Relaxed structures from a DFT study of interstitial Au in BeO (P63mc)

They can include metastable forms and reference structures, such as a clean host or a free molecule. Learned potentials proposed many of the starting structures, and made any amorphous part.

A periodic cell (AuBe52O52, charge +4, net moment 1 μB), relaxed in DD-RSH-CAM with forces of up to 0.22 eV/Å left:
105
Lattice="6.7271 6.991 0 -2.6908 9.3213 0 4.0363 2.3303 8.741" pbc="T T T"
Be 1.352 3.896 0.02
Be -0.003 6.201 0.021
Be 2.683 6.23 0.007
Be 1.345 8.546 0.02
Be 3.991 8.578 0.016
Be 2.69 10.877 0.026
Be 5.359 10.89 0.015
Be 1.348 13.199 0.02
Be 0.049 10.901 0.067
Be 4.029 13.152 0.079
Au 6.738 6.986 0.697
O 1.346 3.87 1.663
O 4.043 3.894 1.68
O 0.009 6.216 1.657
O 2.718 6.213 1.65
O 1.348 8.543 1.683
O 4.07 8.532 1.675
O 0.001 10.855 1.735
O 2.688 10.868 1.71
O 5.395 10.867 1.655
O 4.041 13.21 1.718
O 6.753 8.455 1.945
O 5.477 6.245 1.965
O -1.331 8.538 2.067
Be 1.362 10.078 2.146
Be 2.689 3.127 2.198
Be 1.353 5.442 2.184
Be 3.989 5.418 2.212
Be 0.07 7.709 2.238
Be 2.704 7.758 2.19
Be 4.062 10.095 2.192
Be 6.733 10.159 2.208
Be 2.691 12.43 2.201
Be 5.408 12.417 2.211
Be 5.282 7.835 2.455
Be -1.233 10.128 2.483
Be 4.072 14.623 2.479
O 1.346 5.448 3.828
O 2.701 7.763 3.833
O 6.728 10.105 3.84
O 2.698 3.124 3.887
O 4.041 5.443 3.867
O 0.017 7.738 3.883
O 4.049 10.093 3.856
O 2.693 12.431 3.902
O 5.391 12.422 3.856
O 5.354 7.786 3.988
O 8.096 7.789 4.03
O 4.039 14.715 4.015
O 1.352 10.108 4.062
Be 2.761 10.887 4.243
Be 1.308 3.929 4.343
Be 4.037 3.921 4.306
Be 2.673 6.22 4.364
Be 5.387 6.218 4.449
Be 1.355 8.423 4.367
Be 4.007 8.539 4.428
Be 6.698 8.585 4.442
Be -0.039 10.933 4.383
Be 5.406 10.885 4.371
Be 4.087 13.179 4.434
Be 6.732 13.184 4.403
Be 5.406 15.492 4.457
Be 1.353 10.043 5.843
O 2.66 6.255 6.013
O 1.333 8.513 6.013
O 4.018 8.525 6.047
O 5.414 10.883 6.018
O 8.03 10.919 5.977
O 4.037 3.932 6.106
O 5.402 6.239 6.066
O 6.687 8.574 6.058
O 9.405 8.551 6.104
O 2.717 10.859 6.123
O 4.054 13.183 6.064
O 6.717 13.21 6.059
O 5.371 15.493 6.071
Be 2.591 3.186 6.345
Be 2.736 12.457 6.321
Be 4.021 5.664 6.499
Be 7.873 7.658 6.507
Be 4.225 10.002 6.501
Be 2.663 7.785 6.593
Be 5.368 7.779 6.601
Be 6.731 10.124 6.58
Be 5.409 12.423 6.595
Be 8.048 12.463 6.568
Be 4.034 14.735 6.604
Be 6.721 14.74 6.603
Be 9.323 8.462 7.738
Be 2.757 10.727 7.744
Be 3.983 4.041 7.778
O 9.345 10.145 7.996
O 4.019 5.508 8.137
O 8.034 7.741 8.132
O 4.074 10.075 8.137
O 2.644 12.421 8.129
O 2.666 7.792 8.237
O 5.38 7.771 8.234
O 6.727 10.116 8.226
O 8.061 12.437 8.228
O 8.053 17.122 8.215
O 6.717 5.412 8.252
O 5.364 12.428 8.255
O 6.733 14.767 8.256

A periodic cell (AuBe52O52, charge +2, net moment 1 μB), relaxed in DD-RSH-CAM with forces of up to 0.13 eV/Å left:
105
Lattice="6.7271 6.991 0 -2.6908 9.3213 0 4.0363 2.3303 8.741" pbc="T T T"
Be 0.004 1.518 0.026
Be 1.378 3.903 0.048
Be 0.008 6.196 0.03
Be 2.679 6.248 0.035
Be 5.417 6.189 0.036
Be -1.356 8.5 0.035
Be 1.32 8.503 0.029
Be 4.073 13.21 0.033
Be -0.17 10.761 0.131
Be 1.349 13.399 0.129
Au 3.158 10.612 0.405
O 1.365 3.881 1.671
O 4.027 3.925 1.705
O -0.009 6.201 1.675
O 2.68 6.241 1.677
O 5.384 6.208 1.681
O -1.353 8.526 1.683
O 6.721 8.532 1.671
O 1.332 8.573 1.676
O 4.046 8.562 1.676
O 5.383 10.846 1.683
O -0.044 10.857 1.705
O 4.009 13.177 1.682
Be 2.688 3.107 2.241
Be 1.345 5.443 2.212
Be 4.024 5.479 2.235
Be -0.011 7.753 2.211
Be 2.681 7.784 2.213
Be 5.398 7.752 2.219
Be -1.384 10.076 2.24
Be 6.753 10.073 2.213
O 2.537 10.955 2.169
Be 5.378 12.416 2.215
Be 4.032 14.752 2.214
Be 4.137 10.032 2.419
Be 1.239 10.08 2.365
Be 2.649 12.515 2.366
O 2.695 7.781 3.847
O 6.731 10.08 3.842
O 2.702 3.093 3.864
O 1.341 5.432 3.857
O 4.034 5.447 3.856
O 0.001 7.751 3.866
O 5.378 7.763 3.859
O 8.056 7.759 3.867
O 5.377 12.412 3.87
O 4.037 14.758 3.856
O 1.289 10.066 3.965
O 4.065 10.072 3.959
O 2.685 12.486 3.967
Be 1.35 3.856 4.359
Be 4.02 3.904 4.429
Be 2.702 6.227 4.358
Be 5.374 6.219 4.366
Be 1.356 8.529 4.4
Be 4.041 8.515 4.435
Be 6.721 8.533 4.395
Be -0.026 10.864 4.435
Be 2.671 10.881 4.428
Be 5.409 10.851 4.405
Be 4.038 13.22 4.395
Be 6.724 13.193 4.36
Be 5.378 15.537 4.358
O 2.734 6.224 5.976
O 5.385 6.221 6.024
O 1.384 8.537 6.037
O 6.724 8.535 6.046
O 5.39 10.836 6.035
O 8.077 10.821 5.976
O 4.041 13.22 6.039
O 5.376 15.535 6.015
O 4.028 3.885 6.065
O 4.046 8.524 6.069
O 9.414 8.525 6.067
O 2.696 10.871 6.072
O 6.716 13.204 6.08
Be 5.348 12.338 6.434
Be 8.165 12.368 6.429
Be 3.997 14.791 6.428
Be 6.782 14.824 6.425
Be 2.701 3.078 6.566
Be 4.059 5.431 6.554
Be 2.714 7.743 6.562
Be 5.39 7.769 6.583
Be 8.065 7.785 6.577
Be 1.355 10.093 6.582
Be 4.03 10.069 6.583
Be 6.744 10.081 6.554
Be 2.671 12.416 6.579
Be 5.454 13.931 7.886
O 8.493 12.189 7.954
O 5.187 12.433 8.126
O 6.622 14.906 8.124
O 4.177 5.418 8.224
O 6.845 5.382 8.224
O 2.697 7.72 8.227
O 5.405 7.755 8.241
O 8.056 7.823 8.242
O 9.476 10.007 8.226
O 4.039 10.07 8.241
O 6.738 10.127 8.22
O 2.647 12.382 8.241
O 8.087 17.043 8.242
Be 8.178 10.744 8.694
Be 9.597 13.161 8.696

A periodic cell (AuBe52O52, charge +1), relaxed in DD-RSH-CAM with forces of up to 0.75 eV/Å left:
105
Lattice="6.7271 6.991 0 -2.6908 9.3213 0 4.0363 2.3303 8.741" pbc="T T T"
Be -1.343 8.543 0.014
Be 1.307 8.551 0.019
Be 0.038 10.864 0.012
Be 2.683 10.903 0.012
Be 5.387 10.878 0.023
Be 1.333 13.164 0.019
Be 4.049 13.169 0.029
Be 4.902 7.488 1.133
O 0.344 1.741 1.532
O 5.3 6.031 1.49
O 3.843 8.567 1.485
O 2.697 6.232 1.639
O 4.041 3.846 1.665
O 1.417 3.966 1.652
O 0 6.218 1.661
O 1.298 8.547 1.665
O -1.369 8.564 1.667
O 0.103 10.872 1.665
O 2.729 10.879 1.667
O 5.412 10.856 1.673
O 4.049 13.196 1.675
Be 2.724 3.104 2.196
Be 3.99 5.361 2.196
Be 1.362 5.481 2.191
Be -0.028 7.762 2.197
Be 2.601 7.77 2.193
Be -1.185 10.111 2.17
Be 1.399 10.096 2.204
Be 4.047 10.101 2.2
Be 6.841 10.225 2.159
Be 2.706 12.419 2.207
Be 5.394 12.428 2.202
Be 4.028 14.739 2.2
Au 5.863 8.043 2.917
O 4.006 5.357 3.842
O -0.036 7.767 3.844
O 2.609 7.784 3.833
O 5.388 12.422 3.846
O 2.716 3.099 3.866
O 1.369 5.481 3.85
O 8.219 7.795 3.897
O 1.397 10.096 3.858
O 4.055 10.071 3.858
O 6.841 10.206 3.892
O 2.708 12.418 3.857
O 4.007 14.76 3.856
Be 4.044 3.849 4.39
Be 1.423 3.978 4.397
Be 2.707 6.241 4.379
Be 1.301 8.536 4.381
Be 0.116 10.879 4.404
Be 2.726 10.875 4.388
Be 5.397 10.881 4.397
Be 4.051 13.193 4.386
Be 6.725 13.213 4.376
Be 5.373 15.525 4.399
Be 5.298 6.05 4.542
O 4.991 7.542 4.483
Be 3.853 8.553 4.545
Be 7.143 8.781 4.549
O 2.705 6.231 6.03
O 1.315 8.536 6.033
O 6.783 8.576 6.039
O 2.694 10.887 6.031
O 5.379 10.874 6.033
O 4.055 13.181 6.032
O 6.728 13.207 6.022
O 5.369 15.52 6.034
O 4.021 3.857 6.07
O 9.438 8.548 6.072
O 8.102 10.892 6.069
O 5.389 6.072 6.16
O 3.918 8.617 6.166
Be 5.331 7.739 6.411
Be 2.694 3.097 6.541
Be 1.378 10.077 6.547
Be 8.083 12.473 6.539
Be 4.019 5.416 6.608
Be 8.072 7.728 6.568
Be 2.651 7.772 6.62
Be 4.015 10.128 6.615
Be 6.705 10.118 6.565
Be 2.708 12.419 6.559
Be 5.393 12.423 6.56
Be 4.049 14.708 6.609
Be 6.715 14.755 6.563
O 4.02 5.446 8.222
O 6.738 5.408 8.246
O 8.038 7.717 8.175
O 5.372 7.77 8.181
O 6.676 10.095 8.172
O 2.718 12.414 8.196
O 5.401 12.424 8.216
O 8.06 12.481 8.178
O 6.723 14.763 8.223
O 8.11 17.04 8.185
O 2.677 7.748 8.254
O 4.024 10.117 8.251
O 9.384 10.069 8.376
Be 9.431 8.311 8.618
Be 7.884 11.003 8.616
Be 4.152 3.938 8.716
Be 5.401 6.243 8.721
Be 4.038 8.541 8.736
Be 6.682 8.524 8.707

A periodic cell (AuBe52O52, net moment 1 μB), relaxed in DD-RSH-CAM:
105
Lattice="6.7271 6.991 0 -2.6908 9.3213 0 4.0363 2.3303 8.741" pbc="T T T"
O 4.983 6.499 1.399
O -0.919 8.804 1.429
O 4.06 12.749 1.392
O 1.35 3.909 1.628
O 4.036 3.929 1.582
O -0.02 6.23 1.612
O 2.6 6.234 1.629
O 1.427 8.546 1.641
O 6.746 8.553 1.617
O 4.019 8.653 1.638
O 2.641 10.842 1.628
O 5.442 10.825 1.64
O 0.042 10.985 1.632
Be 3.966 5.518 1.989
Be 2.693 12.379 1.984
Be 2.703 3.163 2.139
Be 1.306 5.457 2.144
Be 0.066 7.805 2.136
Be 5.344 7.831 2.122
Be 1.336 10.102 2.149
Be -1.281 10.16 2.129
Be 5.385 12.385 2.122
Au 4.128 14.83 2.09
Be 2.721 7.802 2.153
Be 4.037 10.146 2.152
Be 6.752 10.087 2.151
Be 2.799 14.072 3.48
O 2.678 3.131 3.819
O 4.102 5.429 3.832
O 1.352 5.456 3.81
O -0.003 7.787 3.821
O 2.708 7.781 3.817
O 5.374 7.813 3.838
O 8.074 7.776 3.819
O 1.345 10.126 3.816
O 6.738 10.11 3.813
O 4.029 10.15 3.818
O 5.396 12.431 3.84
O 2.689 12.532 3.834
Be 1.326 3.906 4.346
Be 2.661 6.251 4.35
Be 1.344 8.563 4.344
Be 4.031 8.596 4.345
Be 6.738 8.573 4.345
Be -0.012 10.881 4.348
Be 6.739 13.225 4.346
Be 3.919 3.848 4.445
Be 2.684 10.872 4.354
Be 5.404 10.878 4.352
O 3.91 14.713 4.419
Be 5.383 15.554 4.4
Be 5.361 6.418 4.586
Be 4.184 13.126 4.582
O 4.034 3.918 6.011
O 2.683 6.228 5.976
O 1.352 8.563 5.98
O 4.035 8.587 5.977
O 6.723 8.568 5.994
O 9.418 8.58 5.985
O 2.686 10.902 5.979
O 5.404 10.881 5.996
O 8.07 10.903 5.986
O 6.726 13.215 5.995
O 5.416 15.577 6.033
O 5.305 6.312 6.142
O 4.071 13.13 6.135
Be 2.677 3.141 6.529
Be 2.705 7.792 6.503
Be 8.07 7.795 6.523
Be 1.341 10.116 6.525
Be 4.05 10.12 6.514
Be 6.74 10.114 6.535
Be 8.069 12.453 6.533
Be 4.037 14.783 6.524
Be 6.73 14.773 6.521
Be 4.003 5.478 6.591
Be 5.365 7.846 6.596
Be 2.684 12.434 6.567
Be 5.419 12.403 6.602
O 2.733 7.769 8.109
O 8.038 7.784 8.13
O 4.073 10.105 8.127
O 9.42 10.169 8.124
O 6.696 14.754 8.129
O 8.074 17.11 8.143
O 4.029 5.46 8.203
O 6.719 5.464 8.174
O 5.381 7.813 8.207
O 6.748 10.123 8.181
O 5.394 12.426 8.217
O 2.681 12.481 8.156
O 8.075 12.463 8.177
Be 9.358 8.617 8.634
Be 2.77 10.937 8.648
Be 8.085 15.478 8.626
Be 4.034 3.908 8.712
Be 5.38 6.243 8.715
Be 4.03 8.571 8.703
Be 6.716 8.58 8.713
Be 5.401 10.88 8.735
Be 8.081 10.914 8.725
Be 4.04 13.24 8.721
Be 6.727 13.212 8.715
Be 9.424 13.228 8.731
Be 5.373 15.56 8.654

A periodic cell (AuBe52O52, charge -1), relaxed in DD-RSH-CAM with forces of up to 0.24 eV/Å left:
105
Lattice="6.7271 6.991 0 -2.6908 9.3213 0 4.0363 2.3303 8.741" pbc="T T T"
Be -0.08 1.531 0.01
Be 0.017 6.147 0.032
Be 2.752 6.093 0.012
Be 5.384 6.147 0.009
Be -1.327 8.543 0.023
Be 4.026 8.484 0.032
Be 5.41 10.857 0.037
Be 1.25 3.895 0.066
Be 1.35 8.274 0.122
Be -0.328 11.007 0.185
Be 4.216 13.267 0.203
Be 3.05 10.958 0.339
O 2.972 12.457 0.309
O 1.303 3.871 1.717
O 0.051 6.168 1.701
O 2.727 6.168 1.67
O 5.396 6.181 1.661
O 1.365 8.428 1.739
O 4.048 8.487 1.688
O 6.701 8.532 1.658
O -1.309 8.576 1.671
O -0.036 10.886 1.745
O 5.375 10.857 1.715
O 3.982 3.882 1.762
O 2.742 10.742 1.862
O 4.265 13.31 1.871
Be 2.733 12.461 1.967
Be 2.694 3.121 2.245
Be 1.397 5.398 2.195
Be 4.053 5.388 2.224
Be 0.009 7.733 2.201
Be 2.715 7.7 2.234
Be 5.383 7.722 2.209
Be 1.346 10.035 2.204
Be -1.359 10.118 2.201
Be 6.726 10.073 2.214
Be 4.075 14.805 2.234
Be 4.062 10.011 2.289
Be 5.451 12.406 2.271
O 1.415 5.396 3.815
O 0.008 7.749 3.808
O 8.063 7.824 3.78
O 6.741 10.065 3.848
O 4.012 14.797 3.828
O 2.691 3.096 3.894
O 4.058 5.43 3.883
O 2.705 7.73 3.88
O 5.385 7.753 3.864
O 4.047 10.029 3.894
O 1.333 10.065 3.873
O 2.683 12.41 3.86
O 5.414 12.369 3.947
Be 5.349 15.601 4.239
Be 5.393 10.738 4.344
Be 3.944 13.249 4.292
Be 6.844 13.192 4.257
Be 1.363 3.857 4.396
Be 4.053 3.865 4.38
Be 2.728 6.184 4.407
Be 5.39 6.211 4.442
Be 1.357 8.532 4.38
Be 4.039 8.494 4.427
Be 6.731 8.522 4.391
Be 0.003 10.868 4.385
Be 2.685 10.873 4.37
O 5.353 15.744 5.723
Be 5.404 12.396 5.767
O 6.827 13.14 5.813
O 4.016 13.191 5.914
O 1.323 8.517 6.04
O 6.714 8.551 6.033
O 9.442 8.556 6.038
O 5.384 10.793 5.955
O 4.04 3.877 6.05
O 2.696 6.194 6.05
O 5.368 6.219 6.054
O 4.019 8.513 6.059
O 2.698 10.85 6.051
O 8.073 10.854 6.051
Be 6.588 14.765 6.234
Be 8.082 7.773 6.51
Be 2.693 12.423 6.547
Be 8.089 12.413 6.549
Be 2.702 3.093 6.575
Be 4.067 5.433 6.585
Be 2.67 7.739 6.598
Be 5.386 7.724 6.587
Be 1.344 10.069 6.589
Be 4.029 10.058 6.583
Be 6.732 10.06 6.586
Be 4.285 14.705 6.691
O 5.692 14.49 7.372
Au 5.455 12.481 8.044
O 3.979 5.416 8.245
O 5.381 7.745 8.244
O 8.115 7.679 8.182
O 4.006 9.981 8.247
O 6.768 9.961 8.24
O 9.391 10.053 8.224
O 2.595 12.411 8.227
O 8.109 17.069 8.25
O 2.73 7.736 8.258
O 8.139 12.404 8.253
O 6.466 5.431 8.352
Be 5.512 15.362 8.633

A periodic cell (AuBe52O52, charge -2, net moment 1 μB), relaxed in DD-RSH-CAM with forces of up to 0.15 eV/Å left:
105
Lattice="6.7271 6.991 0 -2.6908 9.3213 0 4.0363 2.3303 8.741" pbc="T T T"
Be -0.068 1.532 0.008
Be 0.014 6.147 0.028
Be 2.755 6.083 0.011
Be 5.385 6.147 0.005
Be 4.016 8.492 0.028
Be -1.316 8.557 0.018
Be 5.403 10.854 0.038
Be 1.253 3.9 0.059
Be 1.351 8.24 0.115
Be -0.303 11.037 0.224
Be 4.219 13.286 0.203
O 2.966 12.501 0.316
Be 3.04 11.003 0.389
O 1.3 3.883 1.708
O 0.053 6.17 1.687
O 2.732 6.162 1.669
O 5.396 6.181 1.661
O 1.369 8.392 1.739
O 4.042 8.489 1.684
O 6.686 8.528 1.659
O -1.306 8.59 1.669
O 5.386 10.85 1.702
O 3.976 3.884 1.787
O -0.109 10.933 1.791
Be 1.349 10.071 1.862
O 2.802 10.794 1.916
O 4.277 13.326 1.857
Be 2.737 12.479 2.006
Be 1.394 5.405 2.191
Be 4.05 5.387 2.23
Be 0.008 7.736 2.204
Be 2.712 7.697 2.24
Be 5.374 7.723 2.207
Be -1.377 10.124 2.225
Be 6.732 10.074 2.206
Be 4.083 14.809 2.235
Be 2.682 3.137 2.274
Be 4.076 10.011 2.3
Be 5.453 12.406 2.26
O 1.407 5.397 3.805
O -0.004 7.752 3.803
O 8.051 7.817 3.8
O 6.753 10.06 3.83
O 4.016 14.795 3.825
O 2.691 3.106 3.913
O 4.053 5.434 3.887
O 2.701 7.728 3.88
O 5.382 7.749 3.86
O 4.052 10.014 3.885
O 1.332 10.072 3.915
O 2.691 12.423 3.861
O 5.415 12.359 3.874
Be 6.801 13.172 4.245
Be 5.347 15.596 4.249
Be 5.394 10.758 4.317
Be 2.67 10.863 4.344
Be 3.987 13.224 4.301
Be 1.36 3.861 4.397
Be 4.062 3.867 4.388
Be 2.713 6.185 4.409
Be 5.391 6.204 4.442
Be 4.036 8.494 4.427
Be 6.726 8.524 4.395
Be 1.349 8.556 4.365
Be 0.023 10.858 4.378
O 5.349 15.723 5.739
O 6.826 13.143 5.779
O 5.383 10.716 5.88
O 4.02 13.197 5.9
O 5.351 6.219 6.047
O 1.322 8.512 6.05
O 6.718 8.538 6.034
O 9.435 8.556 6.05
Be 5.415 12.33 6.022
O 4.04 3.876 6.056
O 2.683 6.187 6.054
O 4.012 8.501 6.059
O 2.704 10.856 6.056
O 8.068 10.854 6.051
Be 6.599 14.731 6.221
Be 8.083 7.763 6.511
Be 2.719 12.431 6.549
Be 2.698 3.093 6.574
Be 4.06 5.432 6.58
Be 2.663 7.736 6.594
Be 5.383 7.718 6.577
Be 1.349 10.074 6.575
Be 4.038 10.062 6.563
Be 6.716 10.064 6.577
Be 8.05 12.416 6.551
Be 4.32 14.669 6.689
O 5.721 14.453 7.373
O 3.979 5.419 8.242
O 5.378 7.745 8.236
O 8.117 7.673 8.182
O 6.773 9.943 8.239
O 4.004 9.974 8.24
O 9.393 10.061 8.228
O 2.617 12.426 8.239
Au 5.458 12.486 8.151
O 8.115 17.084 8.246
O 6.477 5.451 8.34
O 2.726 7.734 8.257
O 8.12 12.42 8.267
Be 5.514 15.335 8.627

A periodic cell (AuBe52O52, charge -3), relaxed in DD-RSH-CAM with forces of up to 0.18 eV/Å left:
105
Lattice="6.7271 6.991 0 -2.6908 9.3213 0 4.0363 2.3303 8.741" pbc="T T T"
Be 0.038 6.225 0.023
Be -1.293 8.536 0.044
Be 1.382 8.545 0.044
Be 2.714 10.874 0.036
Be 0.018 10.873 0.087
Be 4.069 13.225 0.059
O 1.243 3.747 1.325
O 2.71 6.297 1.344
O 5.594 6.266 1.402
O 1.381 13.184 1.525
Be 4.181 5.566 1.729
O 0.066 6.194 1.671
O -1.275 8.511 1.676
O 1.395 8.522 1.687
O 4.066 8.539 1.674
O 6.747 8.522 1.661
O 0.029 10.823 1.68
O 2.704 10.881 1.694
O 5.383 10.882 1.662
O 4.069 13.213 1.692
Be 1.48 5.316 1.813
Be 6.753 10.095 2.105
Be 0.065 7.744 2.224
Be 2.768 7.684 2.188
Be 5.403 7.712 2.203
Be -1.298 10.11 2.189
Be 1.358 10.098 2.211
Be 4.066 10.097 2.186
Be 5.428 12.423 2.207
Be 2.671 12.457 2.207
Be 4.064 14.769 2.195
Be 2.658 3.414 2.321
O 2.125 4.721 2.99
Au 3.962 5.501 3.791
O 4.094 10.094 3.849
O 6.806 10.188 3.797
O 0.024 7.806 3.88
O 2.683 7.801 3.911
O 8.114 7.764 3.856
O 5.523 7.909 3.881
O 1.41 10.047 3.873
O 2.736 12.365 3.876
O 5.371 12.461 3.869
O 4.189 14.781 3.867
O 2.829 2.875 3.957
Be 1.499 4.127 4.262
Be 5.656 6.369 4.44
Be 4.095 8.541 4.386
Be 1.37 8.553 4.405
Be 6.833 8.674 4.362
Be 0.053 10.78 4.415
Be 2.758 10.832 4.38
Be 5.454 10.907 4.361
Be 4.013 13.214 4.392
Be 5.451 15.571 4.389
Be 4.036 3.584 4.63
Be 6.56 13.32 4.57
O 1.133 5.651 4.665
Be 2.424 6.414 4.799
O 4.072 8.57 6.043
O 6.783 8.602 6.027
O 2.756 10.836 6.041
O 5.412 10.91 6.028
O 4 13.195 6.047
O 5.414 15.575 6.035
Be 3.994 5.402 6.138
O 5.53 6.291 6.079
O 1.359 8.556 6.064
O 8.127 10.837 6.115
O 6.767 17.803 6.072
O 4.085 3.675 6.196
O 6.505 13.337 6.24
O 2.635 6.373 6.334
Be 7.981 12.462 6.352
Be 5.425 7.799 6.542
Be 8.102 7.777 6.543
Be 6.784 10.153 6.542
Be 2.685 3.08 6.607
Be 1.398 10.086 6.563
Be 4.097 10.102 6.566
Be 2.73 12.376 6.649
Be 4.08 14.755 6.563
Be 6.72 14.817 6.649
Be 2.714 7.854 6.693
Be 5.318 12.451 6.655
O 5.381 7.784 8.141
O 3.996 5.375 8.152
O 6.773 5.392 8.157
O 8.112 7.766 8.157
O 4.086 10.102 8.228
O 9.414 10.104 8.211
O 6.735 10.152 8.157
O 8.159 17.077 8.173
O 2.724 7.831 8.302
O 2.734 12.398 8.272
O 5.372 12.414 8.284
O 8.043 12.433 8.288
O 6.778 14.793 8.257
Be 5.329 6.115 8.551
Be 6.738 8.596 8.566
Be 9.524 8.574 8.614
Be 4.039 3.895 8.732
Be 8.083 10.902 8.737
Be 9.429 13.171 8.678
Be 5.389 15.502 8.703

A periodic cell (AuBe52O52, charge -4, net moment 1 μB), relaxed in DD-RSH-CAM with forces of up to 0.26 eV/Å left:
105
Lattice="6.7271 6.991 0 -2.6908 9.3213 0 4.0363 2.3303 8.741" pbc="T T T"
Be -0.133 1.548 0.036
Be 0.006 6.134 0.012
Be 2.755 6.051 0.01
Be 3.976 8.504 0.026
Be -1.329 8.579 0.043
Be 5.405 10.857 0.048
Be 1.253 3.896 0.071
Be 1.369 8.219 0.133
Be -0.339 11.006 0.205
Be 4.192 13.259 0.178
Be 2.963 10.913 0.331
O 2.942 12.459 0.277
Be 1.369 10.092 1.576
O 1.299 3.882 1.72
O 0.054 6.166 1.692
O 2.731 6.151 1.68
O 5.383 6.183 1.653
O 1.376 8.392 1.741
O 4.027 8.482 1.696
O 6.659 8.536 1.685
O -1.312 8.595 1.683
O 5.39 10.849 1.712
O 3.979 3.877 1.8
O -0.113 10.941 1.802
O 4.261 13.322 1.828
O 2.792 10.798 1.922
Be 2.726 12.442 1.969
Be 1.391 5.399 2.196
Be 4.05 5.375 2.237
Be 0.016 7.747 2.197
Be 5.36 7.726 2.221
Be -1.371 10.138 2.228
Be 6.73 10.074 2.211
Be 5.45 12.406 2.237
Be 4.077 14.816 2.205
Be 2.691 3.123 2.283
Be 2.705 7.701 2.257
Be 4.049 10.012 2.302
O 1.415 5.389 3.803
O 0.003 7.76 3.791
O 8.061 7.827 3.802
O 6.775 10.052 3.813
O 2.69 12.419 3.844
O 5.421 12.362 3.828
O 4.023 14.828 3.777
O 2.704 3.107 3.929
O 4.062 5.437 3.895
O 2.692 7.715 3.884
O 5.391 7.745 3.86
O 4.048 10.002 3.88
O 1.353 10.077 4.054
Be 3.981 13.247 4.227
Be 6.8 13.173 4.224
Be 5.365 15.605 4.231
Be 5.397 10.742 4.273
Be 1.369 3.856 4.408
Be 4.084 3.859 4.417
Be 2.713 6.18 4.433
Be 5.402 6.207 4.444
Be 6.732 8.524 4.401
Be 1.361 8.562 4.399
Be 0.047 10.858 4.408
Be 2.688 10.863 4.392
Be 4.036 8.488 4.48
O 6.828 13.155 5.745
O 5.385 15.736 5.722
O 5.443 10.685 5.785
O 4.012 13.306 5.759
O 4.021 8.352 6.031
O 6.733 8.529 6.032
O 8.078 10.843 6.05
Be 5.389 12.331 5.995
O 4.053 3.886 6.07
O 2.67 6.151 6.063
O 5.397 6.193 6.055
O 1.328 8.494 6.082
O 9.444 8.566 6.08
O 2.739 10.907 6.09
Be 6.597 14.707 6.228
Be 8.093 7.764 6.515
Be 2.718 3.103 6.587
Be 4.065 5.421 6.585
Be 2.699 7.723 6.588
Be 5.356 7.718 6.566
Be 1.398 10.082 6.576
Be 6.712 10.075 6.57
Be 8.006 12.4 6.588
Be 2.868 12.45 6.628
Be 4.291 14.675 6.61
Be 4.207 10.701 6.84
O 5.661 14.403 7.333
Au 5.342 12.402 8.075
O 8.114 7.638 8.181
O 5.376 7.731 8.247
O 6.774 9.888 8.249
O 9.35 10.056 8.239
O 3.986 5.431 8.256
O 2.721 7.723 8.269
O 3.991 9.947 8.315
O 2.478 12.449 8.311
O 8.193 12.404 8.284
O 8.106 17.077 8.255
O 6.477 5.456 8.372
Be 5.473 15.256 8.592
Be 9.406 8.469 8.735

A periodic cell (AuBe52O52, charge -5), relaxed in DD-RSH-CAM with forces of up to 0.12 eV/Å left:
105
Lattice="6.7271 6.991 0 -2.6908 9.3213 0 4.0363 2.3303 8.741" pbc="T T T"
Be -0.136 1.558 0.015
Be 2.763 6.025 0.025
Be 0.016 6.118 0.022
Be 3.989 8.483 0.048
Be -1.312 8.583 0.038
Be 5.433 10.86 0.035
Be 1.264 3.877 0.075
Be 1.391 8.199 0.131
Be -0.303 10.963 0.201
Be 4.186 13.247 0.165
Be 2.98 10.877 0.291
O 2.936 12.436 0.259
Be 1.333 10.084 1.525
O 1.299 3.882 1.727
O 2.735 6.14 1.692
O 0.057 6.163 1.7
O 5.389 6.182 1.654
O 1.382 8.389 1.73
O 4.028 8.473 1.708
O 6.656 8.539 1.684
O -1.31 8.593 1.678
O 5.392 10.855 1.718
O 3.982 3.874 1.804
O -0.108 10.938 1.813
O 4.254 13.317 1.816
O 2.763 10.783 1.888
Be 2.711 12.427 1.944
Be 1.399 5.393 2.209
Be 5.364 7.728 2.224
Be 0.021 7.754 2.185
Be -1.374 10.145 2.222
Be 6.73 10.076 2.211
Be 5.447 12.406 2.233
Be 4.079 14.81 2.199
Be 2.689 3.122 2.288
Be 4.056 5.37 2.25
Be 2.707 7.699 2.265
Be 4.03 10.014 2.283
O 1.423 5.399 3.804
O 0.009 7.783 3.767
O 8.053 7.837 3.796
O 6.77 10.058 3.807
O 2.684 12.421 3.845
O 5.421 12.368 3.82
O 4.031 14.827 3.773
O 2.685 3.116 3.927
O 4.08 5.449 3.882
O 2.695 7.739 3.882
O 5.391 7.754 3.864
O 4.03 10.012 3.854
O 1.345 10.095 4.066
Be 5.386 10.739 4.239
Be 3.971 13.243 4.229
Be 6.82 13.198 4.199
Be 5.374 15.615 4.218
Be 1.361 3.883 4.435
Be 5.408 6.21 4.445
Be 6.732 8.538 4.408
Be 1.366 8.581 4.405
Be 0.04 10.879 4.415
Be 2.675 10.885 4.403
Be 4.068 3.874 4.451
Be 2.731 6.199 4.475
Be 4.036 8.509 4.48
O 5.409 10.659 5.739
O 6.83 13.219 5.693
O 5.405 15.757 5.704
O 4.032 13.305 5.755
O 3.948 3.948 6.036
O 2.79 6.255 6.029
O 4.054 8.429 6.045
O 6.731 8.534 6.039
Be 5.427 12.322 5.952
O 5.444 6.199 6.054
O 1.332 8.52 6.081
O 9.434 8.589 6.083
O 8.016 10.849 6.063
O 2.744 10.898 6.092
Be 6.599 14.722 6.219
Be 8.096 7.78 6.511
Be 2.695 3.157 6.577
Be 4.037 5.437 6.557
Be 2.722 7.721 6.569
Be 5.373 7.724 6.566
Be 1.394 10.104 6.573
Be 6.679 10.111 6.59
Be 4.284 14.691 6.574
Be 4.188 10.561 6.781
Be 7.471 12.245 6.842
Be 3.199 12.344 6.8
O 5.642 14.408 7.312
Au 5.383 12.352 8.012
O 8.121 7.627 8.18
O 9.347 10.05 8.245
O 4.007 5.436 8.262
O 2.729 7.728 8.277
O 5.384 7.714 8.255
O 6.782 9.845 8.287
O 4.011 9.924 8.323
O 2.462 12.447 8.323
O 8.246 12.386 8.348
O 8.111 17.074 8.257
O 6.495 5.441 8.409
Be 5.458 15.242 8.57
Be 9.412 8.47 8.73
